When Fe6GeB2 [C2/m] is calculated with DFT-r2SCAN, the atomic volume is 10 A^3/atom.

We ran DFT-r2SCAN on Sr4Ti3O10 [I4/mmm] and found that its atomic volume is 13 A^3/atom.

We ran DFT-r2SCAN on NbLuO4 [P4/mmm, tetragonal] and found that its atomic volume is 11 A^3/atom.

We ran DFT-r2SCAN on K3OBr [Pm-3m] and found that its atomic volume is 28 A^3/atom.

When CrBa3O5 [I4/mcm, tetragonal] is calculated with r²SCAN+U, the atomic volume is 17 A^3/atom.

When Nb5Te [Cmmm, orthorhombic] is calculated with DFT-r2SCAN, the atomic volume is 18 A^3/atom.

We ran r²SCAN+rVV10 on LiGeSbTe3 [P3m1] and found that its atomic volume is 28 A^3/atom.

We ran DFT-r2SCAN on BiLi2S3 [P-1, triclinic] and found that its atomic volume is 22 A^3/atom.

When MnZn4Te4Se [I-4, tetragonal] is calculated with r²SCAN+rVV10, the atomic volume is 27 A^3/atom.

When FeTaAs [Pnma, orthorhombic] is calculated with DFT-r2SCAN, the atomic volume is 14 A^3/atom.

When Mn3Sb5O9I3 [P-1] is calculated with r²SCAN+U+rVV10, the atomic volume is 20 A^3/atom.

When pyrochlore Mn2Lu2O7 is calculated with r²SCAN+U, the atomic volume is 11 A^3/atom.

We ran DFT-r2SCAN on Ni6La12Ca [Im-3, cubic] and found that its atomic volume is 30 A^3/atom.

We ran r²SCAN+rVV10 on SnZnLi2Te4 [I-42m, tetragonal] and found that its atomic volume is 31 A^3/atom.

When PdNdKO3 [C2/m, monoclinic] is calculated with r²SCAN+U+rVV10, the atomic volume is 15 A^3/atom. In the lab, it shows a volume of 15.45 Å³/atom (294 K, diffraction).

When FeCoBi2O6 [Cm, monoclinic] is calculated with DFT-HSE06, the atomic volume is 13 A^3/atom.

When argutite (GeO2) is calculated with DFT-HSE06, the atomic volume is 9 A^3/atom. When it is measured, the volume is 9.22 Å³/atom (diffraction).

We ran DFT-r2SCAN on VRuSb [P63/mmc] (no spin) and found that its atomic volume is 16 A^3/atom.

We ran r²SCAN+rVV10 on ScSeS [P-1, triclinic] and found that its atomic volume is 21 A^3/atom.

We ran r²SCAN+rVV10 on AgKSe2 [Pmmm, orthorhombic] and found that its atomic volume is 28 A^3/atom.

When NaGeBO4 [I-4, tetragonal] is calculated with DFT-r2SCAN, the atomic volume is 11 A^3/atom.

When Zn4Zr3Mg [I4/mmm, tetragonal] is calculated with DFT-r2SCAN, the atomic volume is 18 A^3/atom.

We ran DFT-r2SCAN on rock salt ThS and found that its atomic volume is 23 A^3/atom. Experimentally, ThS (Fm-3m) has a volume of 22.80 Å³/atom (diffraction).

When Pd3S [Cmcm, orthorhombic] is calculated with DFT-r2SCAN, the atomic volume is 16 A^3/atom.

When layered LiMoO2 [R-3m] is calculated with r²SCAN+rVV10, the atomic volume is 9 A^3/atom.

When Tl2Ge2Se5 [C2/c] is calculated with r²SCAN+rVV10, the atomic volume is 29 A^3/atom. In the lab, it shows a volume of 29.15 Å³/atom (diffraction).

We ran DFT-r2SCAN on In2O5P [C2/m, monoclinic] and found that its atomic volume is 13 A^3/atom. Experiment gives In2O5P (P-1) a volume of 12.28 Å³/atom (diffraction).

We ran DFT-r2SCAN on Mn6Co5Ga [Pmmm] and found that its atomic volume is 12 A^3/atom.

When Rh6HfGe3P [P-6m2, hexagonal] is calculated with DFT-r2SCAN, the atomic volume is 15 A^3/atom.

When Ti5HfN5 [C2/m, monoclinic] is calculated with DFT-r2SCAN, the atomic volume is 11 A^3/atom.

We ran DFT-r2SCAN on MnGaB [Cmmm] and found that its atomic volume is 12 A^3/atom.

We ran DFT-r2SCAN on CdAg2SiTe4 [I-42m, tetragonal] and found that its atomic volume is 32 A^3/atom.